TiWAl₂ in No. 47 by MACE-MPA-0 (machine-learned potential) -> formation enthalpy -0.25 eV/atom
ScGaTe₂H₂ in No. 25 by DFT (PBEsol) -> mean atomic volume 17.6 Å^3/atom
Ti₃CN₂ in No. 164, +1% biaxial strain parallel to (112̄0) by GFN1-xTB (tight binding) -> mean atomic volume 9.5 Å^3/atom
Sn₃NiTe₄ in No. 160 by SevenNet-l3i5 (machine-learned potential) (remark: doubtful: it includes the strain energy of another functional's geometry) -> formation enthalpy -0.15 eV/atom
YZn₅ in No. 191 by DFT (PBEsol) -> density of states N(E) averaged over approximately EF ± 0.2 eV 0.316 states/eV per atom
InAu₃ in No. 225 by PET-MAD-S 1.6 (machine-learned potential) -> C11 91.35 GPa, C12 111.2 GPa, C44 29.23 GPa
VO₂ (vanadium(IV) oxide) in No. 74, ferromagnetic (010) planes stacked antiferromagnetically by DFT (PBEsol) -> density 2.966 g cm⁻³, average nearest-neighbour interatomic distance 1.794 Å [measured: VO2 (monoclinic, P21/c): density 4.65 g/cm³ (X-ray density)]
Ga₂AlAs₃ in No. 8 by DFT (PBEsol) -> calculated band gap 0.70 eV
WMoO₄ in No. 187, -2% biaxial strain parallel to (0001) by MS2 -> calculated smallest direct gap 1.492 eV
W3GeSi5 in Fmm2, -1% uniaxial strain along [001] by DFT (PBE) -> energy relative to the unstrained structure 2.069 meV per atom, uniaxial stress (tension positive) -4.774 GPa
CaTiO₃ (calcium titanium trioxide) in No. 99 by HSEsol -> calculated smallest direct gap 4.425 eV [measured: CaTiO3 (orthorhombic perovskite, Pnma): smallest direct gap 3.5 eV (Gamma-Gamma, approximate)]
MnI₂ (manganous iodide) in No. 12, +2.4% [010] uniaxial strain by mBJ -> highest spin moment of any atom 4.445 μB [measured: unstrained MnI2 (hexagonal, P-3m1): ordered moment 4.6 μB (for Mn, neutron diffraction)]
Bi₂RuTiO₆ in No. 148 by MACE-MPA-0 (machine-learned potential) -> bulk modulus B 114 GPa
Sc₂Ga₂SiO₈ in No. 12 by MACE-MPA-0 (machine-learned potential) -> VRH shear modulus G 71.57 GPa, polycrystalline Young's modulus (Hill) 184.8 GPa, νH 0.291, longitudinal acoustic velocity (polycrystalline average) 7.656 km s⁻¹, vt (polycrystal) 4.155 km s⁻¹, Debye temperature from elastic constants 605.0 K
ZrVN₂ in No. 123, under uniaxial strain of +2.25% in the [110] direction, other dimensions fixed by DFT (PBEsol) -> average nearest-neighbour interatomic distance 2.180 Å, minimum first-shell coordination distance d_min of V 2.180 Å, longest V bond length in the first coordination shell 2.229 Å
WMoCSi in No. 25, +1% biaxial strain parallel to (100) by DFT (PBE) -> density of states N(E) averaged over approximately EF ± 0.2 eV 0.499 states/eV per atom, average vF 3.632 10⁵ m/s, energy relative to the unstrained structure 1.842 meV per atom, avg. in-plane stress (+ = tension) 2.761 GPa
Ca₃AsSb in No. 221, +1.2% [110] uniaxial strain by PET-OMat-S (machine-learned potential) -> lowest optical-branch frequency at the BZ center (negative for an imaginary mode) -59.78 1/cm
Al₄NPAs₂ in No. 160, under 9 GPa pressure by DFT (r2SCAN) -> calculated smallest direct gap 0.256 eV
ZrSi₃C₂Ge₂ in No. 156 by DFT (PBE) (remark: doubtful: it includes the strain energy of another functional's geometry) -> formation enthalpy 0.16 eV/atom
BaSrZr₂O₆ in No. 123, +2.4% [001] uniaxial strain by DFT (r2SCAN) -> me* 0.52 m_0
SnGe₂O₆ in No. 21 by DFT (PBE) (remark: doubtful) -> mh* (harmonic average over directions) 3.732 m_0
Co₂IrAg in No. 25 by DFT (PBEsol) -> density 13.15 g cm⁻³, average nearest-neighbour interatomic distance 2.544 Å, lattice constant a 2.662 Å, b-axis length 4.186 Å, cell length c 4.736 Å, ⟨d⟩ from the Ir site to its 12 NNs 2.629 Å
Ga₂AlB₂N₅ in No. 44 by rVV10 -> lattice constant a 2.930 Å, b-axis length 14.62 Å, cell length c 4.254 Å, density 4.704 g cm⁻³, average nearest-neighbour interatomic distance 1.707 Å, minimum first-shell coordination distance d_min of Ga 1.929 Å
AuInSe₂ in No. 140 by DFT-LDA -> mean atomic volume 21.2 Å^3/atom
GaAlP₂ in No. 156 by revPBE (remark: without LO-TO splitting) -> ω_max(Γ) 418 1/cm
HfSi₃O₈ in No. 115 by DFT (r2SCAN) -> formation enthalpy -3.08 eV/atom
Ge₃C in No. 115, +3.6% [100]/[001] shear strain by DFT (PBEsol) -> density of states N(E) averaged over approximately EF ± 0.2 eV 0.122 states/eV per atom
Cd₆ZnSTe₆ in No. 8 by Stillinger-Weber (force field) -> bulk modulus B 46 GPa
Ta₄OsFe₂Ir in No. 166 by DFT (PBEsol) -> formation enthalpy -0.25 eV/atom
Fe₅Pd₂PtNi₂ in No. 99 by PET-OMat-S (machine-learned potential) -> VRH shear modulus G 96.60 GPa, polycrystalline Young's modulus (Hill) 238.2 GPa, C11 319.7 GPa, C12 26.88 GPa, C13 105.2 GPa, C33 223.3 GPa
Zr₃TiO₈ in No. 47 by DFT (r2SCAN) -> lattice constant a 3.567 Å, b-axis length 5.025 Å, cell length c 7.079 Å, density 5.883 g cm⁻³, average nearest-neighbour interatomic distance 2.143 Å
tetragonal thallium indium telluride by DFT (r2SCAN) -> density 6.994 g cm⁻³, average nearest-neighbour interatomic distance 3.034 Å, lattice constant a 8.657 Å, cell length c 7.279 Å, ⟨d⟩ from the Te site to its 2 NNs 2.832 Å [measured: a = 8.494, c = 7.181 Å (diffraction)]